{"compound": "cubic BAs", "space_group": "F-43m", "system": "+1.6% uniaxial strain along [110], other dimensions held", "method": "DD-RSH-CAM", "calculated band gap [eV]": 1.72, "experiment": "unstrained BAs (cubic (zinc blende), F-43m): band gap 1.82 eV (single crystal, 300 K, UV-visible absorption)"}
{"compound": "1T-hafnium diselenide", "space_group": "#164", "system": "under uniaxial strain of -2.4% in the [11-20] direction", "method": "PBEsol on HSE06 bands + spin-orbit coupling", "electron mobility at 300 K (mean over directions) [cm²/(V s)]": 50.59, "electron mobility at 300 K (along the stress) [cm²/(V s)]": 91.93, "electron mobility at 300 K (across the stress, on average) [cm²/(V s)]": 29.91, "hole mobility at 300 K (mean over directions) [cm²/(V s)]": 114.5, "hole mobility at 300 K (along the stress) [cm²/(V s)]": 186.3, "hole mobility at 300 K (across the stress, on average) [cm²/(V s)]": 78.58, "experiment": "HfSe2 (P-3m1): electron mobility 1.589 cm²/(V s) (single crystal, Hall mobility, n-type, iodine-transported crystal, Hall effect)"}